Calculated properties

Mg2PtPd in I4/mmm
functional: WC
density of states within about 0.2 eV of the Fermi energy: 0.230 states/eV per atom
mean Fermi velocity ⟨v_F⟩: 10.34 10⁵ m/s

rhombohedral AISe in R-3m
functional: LDA
remark: without LO-TO splitting
top zone-centre optical mode: 166 1/cm
measured: AgInSe2 (I-42d): highest zone-centre phonon = 219 cm⁻¹ (single crystal, polarised far-infrared reflectivity at room temperature)

tetragonal Ni2PdVGe2 in P4mm, at p = 10 GPa
functional: MS-PBEl
density of states within about 0.2 eV of the Fermi energy: 0.741 states/eV per atom

half-Heusler IrHfSb
functional: r2SCAN
calculated direct gap E_g,dir: 1.350 eV

BiSF in P3m1
functional: rVV10
formation energy: -1.38 eV per atom

orthorhombic elemental fluorine in Cmce, at p = 1 GPa
functional: r²SCAN+D3(BJ)
softest optical mode frequency at q = 0 (negative if unstable): 33.11 1/cm

rhombohedral NbCoO3 in R-3
functional: r2SCAN
remark: not the ground state
net magnetic moment μ: 0.40 μB per atom

orthorhombic chlorine azide in Cmc21
functional: rVV10
calculated bandgap: 1.91 eV

rhombohedral Hf3Si4C7 in R3m, keeping the Ti3Si4C7 lattice
functional: r2SCAN
softest optical mode frequency at q = 0 (negative if unstable): -53.21 1/cm

ilmenite-type calcium metastannate, +2% biaxial (0001) strain at constant perpendicular cell length
functional: r2SCAN
strain-induced change in total energy: 12.22 meV/atom
⟨σ_∥⟩ (tension positive): 7.017 GPa

LaIrGe in P-6m2
functional: PET-OMat-S (machine-learned potential)
V/N: 22.7 Å³/atom

rhombohedral YRbSeTe in R3m
functional: PET-MAD-S 1.6 (machine-learned potential)
formation energy: -1.86 eV per atom

Nb2RuN in P-6m2
functional: PET-OMat-S (machine-learned potential)
B_0: 243 GPa

MgCdZnO3 in P3m1
functional: LDA+U
remark: doubtful
harmonic average of the effective mass of holes over crystal directions: 0.640 m_0

trigonal Ga5InP6 in P3m1
functional: PBEsol
remark: without LO-TO splitting
top zone-centre optical mode: 384 1/cm

cubic SnAlTa6 in Pm-3
functional: r2SCAN
V/N: 18.0 Å³/atom

BaTiN2 in P4/nmm
functional: mTASK
harmonic average of the effective mass of holes over crystal directions: 0.836 m_0

wolframite-type magnesium wolframate in P2/c
functional: PET-OMAD-S (machine-learned potential)
softest optical mode frequency at q = 0 (negative if unstable): 96.97 1/cm

high-pressure clinoenstatite (magnesium metasilicate)
functional: rigid-ion Morse (force field)
softest optical mode frequency at q = 0 (negative if unstable): 102.4 1/cm

tetragonal CuZnBa2 in P4/mmm, keeping the Ba2AuCu lattice
functional: LDA
density of states within about 0.2 eV of the Fermi energy: 1.048 states/eV per atom

tetragonal TiAg2BeSe4 in I-4, at p = 1 GPa
functional: CAM-B3LYP
calculated direct gap E_g,dir: 5.117 eV

tetragonal barium dioxide, -4.5% biaxial (110) strain at constant perpendicular cell length
functional: r2SCAN
calculated bandgap: 2.67 eV

tetragonal AuPdSrSi2 in I-4m2, uniaxial strain ∥ [110]: +2.4%
functional: HSE06
softest optical mode frequency at q = 0 (negative if unstable): 47.13 1/cm

monoclinic In4As2NP in Cm
functional: LDA
V/N: 23.4 Å³/atom